Computed values

1. SrCuBS₃ (C2/m): DFT (r2SCAN) average volume per atom 21.3 Å³ per atom
2. thorium oxytelluride (P4/nmm): r2SCAN+D4 average volume per atom 21.8 Å³ per atom; vs measured: volume = 21.27 Å³/atom (100 K, diffraction)
3. Zr2Al (I4/mmm): DFT (r2SCAN) average volume per atom 21.3 Å³ per atom
4. SrAu2Br8 (C2/m): rev-vdW-DF2 average volume per atom 33.1 Å³ per atom
5. HeCoF3 (I4/mcm): hybrid DFT (HSE06) average volume per atom 11.2 Å³ per atom
6. B-type Sc2O3 (C2/m): DFT (r2SCAN) average volume per atom 11.1 Å³ per atom; vs measured: Sc2O3 (Ia-3): volume = 11.96 Å³/atom (diffraction)
7. K3Li2Be6F17 (R3): r2SCAN+rVV10 average volume per atom 11.8 Å³ per atom
8. Be₂(H₂PO₂)₃(OH) (C2): DFT (PBE) average volume per atom 16.0 Å³ per atom